First-principles data

compound; symmetry; system; theory; remark; computed smallest direct gap [eV]; expt.
CuAu-I ordered In₀.₅Ga₀.₅As; -; -; HSE06 hybrid DFT; -; 0.673; In0.5Ga0.5As (alloy, F-43m): band gap = 0.81 eV
MgZnSe2; R3m; at 3 GPa; HSE06@PBE; -; 2.849; -
ordered PbS₀.₅Te₀.₅; #123; -; HSEsol; -; 0.475; -
YGaAl₂N₄; #12; uniaxially strained by -1% along [100]; DFT-LDA; -; 1.985; -
ordered WS₁.₂Se₀.₈; #8; (001)-plane biaxial strain: -1.6%; GFN1-xTB (tight binding); -; 1.802; -
ordered W₀.₅Mo₀.₅SSe; #187; (0001)-plane biaxial strain: +1.5%; PBE+D3(BJ); -; 0.497; W0.5Mo0.5SSe (alloy, P63/mmc): optical gap = 1.74 eV (nanostructure, UV-Vis absorbance)
ZnSe (zinc(II) selenide); -; -; DFT-LDA; -; 1.038; band gap = 2.7 eV (p-type)
ordered K₀.₅Li₀.₅NbSe₂; #164; +3% strain along the [112̄0] axis, no transverse cell relaxation; DFT-LDA; -; 1.192; -
SiGe; Cm; -; PBE0@PBE; -; 1.763; -
BaSe (barium selenide); #225; same cell size and shape as SrSe; HSE06+D3(BJ); -; 2.683; unstrained BaSe (NaCl structure, Fm-3m): smallest direct gap = 3.66 eV (2 K, at X)
NaCuLu₂O₄; #119; -; RPBE; doubtful: the gap is so narrow that the bands may be crossed or inverted; 1.417; -
BaCa₂F₆; #164; (0001)-plane biaxial strain: +1.6%; DFT (PBEsol); -; 6.703; -
ordered Ba₀.₅Sr₀.₅TiO₃; #123; -; DFT (PBE); -; 1.989; Ba0.5Sr0.5TiO3 (alloy, Pm-3m): smallest direct gap = 3.96 eV (film, optical transmittance)
ordered Ga₀.₂₅Al₀.₇₅N; #6; -; GW (G0W0@PBE); -; 4.819; Ga0.25Al0.75N (alloy, P63mc): band gap = 5.2 eV (film, doped, 295 K, photoluminescence)
ordered PbS₀.₇₅Se₀.₂₅; #44; -; PBE0@PBE; -; 2.021; -
ordered Hf₀.₂₅Zr₀.₇₅Se₂; #215; under 1 GPa pressure; GLLB-SC; -; 1.371; -